First-principles data

HSE06 hybrid DFT gives AlBNP (space group P3m1) (+1.5% equibiaxial strain in (0001)) a calculated direct gap Eg,dir of 2.205 eV.
HSE06 hybrid DFT gives orthorhombic LaGaO3 (space group Pnma) a calculated direct gap Eg,dir of 5.561 eV. Measurements on it find a band gap of 4.4 eV.
BEEF-vdW gives MgSbO2F (space group P21/m) (-1% [001] uniaxial strain) a calculated direct gap Eg,dir of 3.854 eV.
DD-RSH-CAM predicts that LuLi2GaS4 (space group I-4) has a calculated direct gap Eg,dir of 5.322 eV.
M06-SX gives Pb5SnS5Te (space group P3m1) (-1% biaxial strain in the (11-20) plane) a calculated direct gap Eg,dir of 0.789 eV.
TASK predicts that ordered Mg0.8Zn0.2S (space group I-4m2) has a calculated direct gap Eg,dir of 4.994 eV.
r2SCAN+D3(BJ)-ATM predicts that Cs3Li3As2 (space group R-3m) has a calculated direct gap Eg,dir of 1.988 eV.
SOGGA gives Mg2Ge2PBi3 (space group C2) (shear strain of +6.75% between the [001] and [010] directions) (remark: doubtful: the gap is so narrow that the bands may be crossed or inverted) a calculated direct gap Eg,dir of 0.075 eV.
TPSS predicts that barium disulfide (space group I4/mcm) (cell parameters taken from SrS2) has a calculated direct gap Eg,dir of 1.832 eV.
HSE06 hybrid DFT predicts that H2CdO2 (space group Cm) (+2% equibiaxial strain in (001)) has a calculated direct gap Eg,dir of 3.532 eV.
optB88-vdW predicts that magnesium sulfide (space group P42/mnm) (cell parameters taken from MgSe) has a calculated direct gap Eg,dir of 2.711 eV.
HSE06 hybrid DFT gives zinc-blende BeS (space group F-43m) (at 4.5 GPa) a calculated direct gap Eg,dir of 6.946 eV.